Computed values

compound	symmetry	case	functional	remark	result	measured
orthorhombic La3In3Si	Imm2, No. 44	-	PET-OMat-S (machine-learned potential)	-	cell volume per atom 29.8 Å3/atom	-
trigonal NiCu2	P-3m1, No. 164	-	WC	-	near-Fermi-level density of states (DOS, window half-width ≈ 0.2 eV) 0.608 states/eV per atom; ⟨vF⟩ 4.687 10⁵ m/s	-
tetragonal FeCu3	I4/mmm, No. 139	constrained to the FeIr3 lattice	r2SCAN meta-GGA	-	calculated energy band gap 0.00 eV	-
orthorhombic ScInGe	Cmcm, No. 63	-	PET-OMat-S (machine-learned potential)	-	min. optical phonon freq. at Γ (imag. as negative) 61.19 cm^-1	-
rhombohedral Sn4WSe10	R3m, No. 160	-	rVV10	-	formation energy -0.09 eV atom⁻¹	-
monoclinic silver antimony disulfide	C2/c, No. 15	-	r2SCAN meta-GGA	-	harmonic mean of the directional hole effective masses 1.135 m0	-
tetragonal La2Ni4ZnAl3	P-4m2, No. 115	-	DFT (PBEsol)	-	formation energy -0.46 eV atom⁻¹	-
anticotunnite dimagnesium germanide	-	-	HSE06 hybrid DFT	-	near-Fermi-level density of states (DOS, window half-width ≈ 0.4 eV) 0.126 states/eV per atom	-
orthorhombic RuVMo2N2	Amm2, No. 38	-	HSE06 hybrid DFT	-	calculated energy band gap 0.00 eV	-
orthorhombic Pb2ZrSnO6	Pmm2, No. 25	+1% biaxial strain parallel to (001)	DFT (PBEsol)	doubtful	harmonic mean of the directional hole effective masses 1.358 m0	-
trigonal Al5RhPt2	P3m1, No. 156	-	MACE-MPA-0 (machine-learned potential)	-	stiffness matrix element C44 17.16 GPa; ν (Hill average) 0.381; polycrystalline longitudinal sound velocity 4.264 km/s; S-wave velocity of the polycrystalline material 1.870 km/s; Debye temperature ΘD from the average sound velocity 253.2 K	-
trigonal TlCuBrI	P3m1, No. 156	-	DFT (PBEsol)	-	calculated direct band gap 1.366 eV	-
InGaB2As4	Cm	at 5 GPa	SCAN	-	cell volume per atom 17.9 Å3/atom	-
trigonal TiSnPtSe6	P312, No. 149	at 8 gigapascals	r2SCAN+rVV10	-	a 6.266 angstrom; lattice parameter c 5.472 angstrom; calculated density 7.457 g/cm³; mean distance to the closest neighbouring atom 2.530 angstrom; minimum first-shell coordination distance d_min of Ti 2.539 angstrom; longest Ti–neighbour distance in the first coordination sphere 2.539 angstrom	-
Bi3S3O2	I4/mmm	-	rev-vdW-DF2	-	a 3.958 angstrom; lattice parameter c 42.56 angstrom; calculated density 7.521 g/cm³; mean distance to the closest neighbouring atom 2.423 angstrom	a = 3.967, c = 41.285 Å (diffraction)
trigonal Zr2V2PtSe10	P3m1, No. 156	-	rev-vdW-DF2	-	formation energy -0.86 eV atom⁻¹	-
La2SeO5	Aem2	-	r2SCAN+rVV10	doubtful	harmonic mean of the directional hole effective masses 5.595 m0	-
Hf2Sn3S4Se6	P3m1	-	rev-vdW-DF2	-	cell volume per atom 24.5 Å3/atom	-
triclinic C20H20S2	P-1, No. 2	-	HISS	-	conduction-band effective mass 2.13 m0	-
K2NaTiOF5	I4mm	-	DFT (PBEsol)	-	formation energy -3.07 eV atom⁻¹	-
cubic Sr4Te3S	Pm-3m, No. 221	-	SCAN	-	cell volume per atom 35.3 Å3/atom	-
tetragonal mercury chromite	I4_1/amd, No. 141	-	r2SCAN meta-GGA	-	a 6.160 angstrom; lattice parameter c 8.622 angstrom; calculated density 7.484 g/cm³; mean distance to the closest neighbouring atom 2.033 angstrom; minimum first-shell coordination distance d_min of Hg 2.192 angstrom; longest Hg–neighbour distance in the first coordination sphere 2.192 angstrom	HgCr2O4 (cubic F, Fd-3m): density 7540 kg/m³
MgZrCoIn	P4222	-	optB86b-vdW	-	near-Fermi-level density of states (DOS, window half-width ≈ 0.4 eV) 0.599 states/eV per atom	-
rhombohedral Mn2Co4AlSn	R-3m, No. 166	-	DFT (PBEsol)	-	net magnetic moment μ 1.13 Bohr magnetons per atom	-
rhombohedral NaCdI3	R-3, No. 148	+1% biaxial strain parallel to (0001)	HSE06 hybrid DFT	-	conduction-band effective mass 0.29 m0	-
L21 TiCo2Al	-	under uniaxial strain of +2% in the [001] direction	r2SCAN meta-GGA	-	cell volume per atom 12.3 Å3/atom	-
ZrTa2SnSe8	P2/m	-	r2SCAN+rVV10	-	a 8.931 angstrom; b-axis lattice constant 3.660 angstrom; lattice parameter c 9.090 angstrom; calculated density 6.744 g/cm³; mean distance to the closest neighbouring atom 2.609 angstrom; cell angle beta (conventional cell) 93.95 deg	-
C15 NbCo2	Fd-3m	-3.6% uniaxial strain along [111]	MS2	doubtful: the average over energy may be far from the value at the Fermi level itself, and can even change the other way	near-Fermi-level density of states (DOS, window half-width ≈ 0.2 eV) 1.388 states/eV per atom	-
In2AlSb3	I4/mmm	+3% uniaxial strain along [110]	DFT (PBEsol)	-	cell volume per atom 26.5 Å3/atom	-
orthorhombic Ta2Ru3IrCo2	Pmm2, No. 25	-	r2SCAN meta-GGA	-	cell volume per atom 13.7 Å3/atom	-
orthorhombic lead sulphide	Cmcm, No. 63	-	HSE06 hybrid DFT	-	lowest photon energy hν with α ≥ 10 μm⁻¹ 2.249 eV; power reflection coefficient at 589 nm 39.12 %; real part of the complex refractive index at 589 nm 4.325; real part of the complex refractive index at 193 nm 1.209; extinction coefficient at 193 nm 2.091	PbS (Fm-3m): refractive index 3.91
monoclinic K2AcBiTe4	P2/m, No. 10	-	r2SCAN-L	-	calculated direct band gap 1.744 eV	-